Calculated properties

According to vdW-DF-cx, GdC2 (I4/mmm) has a spin magnetic moment μS on the gadolinium atom of 6.82 μ_B. When TlSbS2 (P-1) is measured, the volume is 26.66 Å³/atom (diffraction). At the SCAN level, weissbergite (TlSbS2) (P-1) shows a mean atomic volume of 27.6 A^3/atom. Measurements on ZrCoSb (F-43m) find a Young's modulus of 207 GPa (half-Heusler, polycrystal, spark plasma sintered, PEM). At the DFT (LDA) level, half-Heusler ZrCoSb (F-43m) shows an isotropic shear modulus of 89.1 GPa, a polycrystalline elastic modulus E of 225 GPa, an isotropic Poisson's ratio of 0.265, an elastic tensor component C11 of 311 GPa, an elastic tensor component C12 of 83.8 GPa and an elastic tensor component C13 of 83.8 GPa. At the vdW-DF3-opt2 level, ZnCo2O4 (Fd-3m) shows a ΔHf of -1.41 eV/atom. At the DFT-PBE level, Na2ZnSn2S6 (Fdd2) shows a ΔHf of -0.72 eV/atom. According to RPBE, rock-salt YbSe (Fm-3m) has an elastic tensor component C33 of 109 GPa, an elastic tensor component C44 of 27.1 GPa and an elastic tensor component C66 of 27.1 GPa. At the r2SCAN+rVV10 level, AlBr3 (P21/c) shows an a-axis length of 7.436 Å, a cell parameter along the b axis of 6.894 Å, a cell length c of 10.069 Å and a β angle of 96.84 °. Experimentally, CaMgSi (Pnma) has a volume of 22.93 Å³/atom (296 K, diffraction). According to BLYP, CaMgSi (Pnma) has a mean atomic volume of 23.6 A^3/atom.